Computed values

Task: estimate the DFT-r2SCAN result for FMoO₄Tm [C2/m].
Answer: atomic volume 15.6 Å^3/atom

Task: estimate the r2SCAN+rVV10 result for C₈H₈BiCl₃N₄ [P1̄].
Answer: atomic volume 12.9 Å^3/atom
Experimentally, it has a volume of 13.29 Å³/atom (100 K, diffraction).

Task: estimate the r2SCAN+rVV10 result for IrS₄Ta [Pmn2₁].
Answer: atomic volume 19.3 Å^3/atom

Task: estimate the DFT-r2SCAN result for a random alloy of Y0.65In0.35TaO4 [P2/c].
Answer: atomic volume 12.4 Å^3/atom

Q: What does DFT-r2SCAN give for CdMgO₂ [R3̄m]?
A: The atomic volume is 11.2 Å^3/atom.

Q: What does r2SCAN+rVV10 give for a randomly mixed alloy of Sn₀.₅₁₁Ge₀.₄₈₉Te [Fm3̄m] (remark: The cell didn't keep the structure that is given, since the atoms of one kind of site moved 0.14 Å together, so its values are those of a distorted form)?
A: The atomic volume is 29.8 Å^3/atom.

Task: estimate the r2SCAN+rVV10 result for BrSSc [Pmmn].
Answer: atomic volume 25.3 Å^3/atom

Task: estimate the r2SCAN+rVV10 result for PdSeO3 [P21/m].
Answer: atomic volume 15.0 Å^3/atom
Measurements on PdSeO3 (P21/m) find a volume of 15.14 Å³/atom (193 K, diffraction).

Task: estimate the r2SCAN+rVV10 result for Br₄HgTc [P1̄].
Answer: atomic volume 29.9 Å^3/atom

Task: estimate the DFT-r2SCAN result for NiPV [Pnma].
Answer: atomic volume 11.7 Å^3/atom

Task: estimate the r2SCAN+rVV10 result for Cd₂HgS₃ [Cc].
Answer: atomic volume 25.2 Å^3/atom

Task: estimate the DFT-r2SCAN result for a random alloy of Hf0.875Mo0.125O2 [P21/c].
Answer: atomic volume 11.4 Å^3/atom

Task: estimate the DFT-r2SCAN result for Y2ZnS4 [Pnma].
Answer: atomic volume 24.0 Å^3/atom

Task: estimate the DFT-r2SCAN result for a randomly mixed alloy of Hf₀.₂₅Zr₀.₇₅CuSi₂ [P4/nmm].
Answer: atomic volume 15.4 Å^3/atom

Q: What does DFT-r2SCAN give for AgTi₂ [I4/mmm]?
A: The atomic volume is 17.1 Å^3/atom.

Task: estimate the r2SCAN+rVV10 result for F₂OTe [P2₁].
Answer: atomic volume 14.6 Å^3/atom
Experimentally, F2OTe (P21) has a volume of 15.07 Å³/atom (diffraction).

Q: What does r2SCAN+rVV10 give for Rb2NpI6 [R-3]?
A: The atomic volume is 44.4 Å^3/atom.

Q: What does DFT-r2SCAN give for a randomly mixed alloy of Y₃.₈₃₃In₂.₁₆₇WO₁₂ [R3̄]?
A: The atomic volume is 13.2 Å^3/atom.

Q: What does r2SCAN+rVV10 give for AlSr [R3̄m]?
A: The atomic volume is 36.8 Å^3/atom.

Q: What does DFT-r2SCAN give for a randomly mixed alloy of Sr₁.₂₈₆Ba₀.₇₁₄In₂O₅ [Ima2]?
A: The atomic volume is 16.1 Å^3/atom.

Task: estimate the DFT-r2SCAN result for a randomly mixed alloy of Bi₂O₂Te₀.₇₅Se₀.₂₅ [I4/mmm].
Answer: atomic volume 20.1 Å^3/atom

Q: What does DFT-r2SCAN give for a random alloy of ZnSe0.891S0.109 [F-43m]?
A: The atomic volume is 22.4 Å^3/atom.

Task: estimate the r2SCAN+rVV10 result for AgCl₄Pu [C2/m].
Answer: atomic volume 26.9 Å^3/atom

Task: estimate the DFT-r2SCAN result for AgBS₂ [R3c].
Answer: atomic volume 21.2 Å^3/atom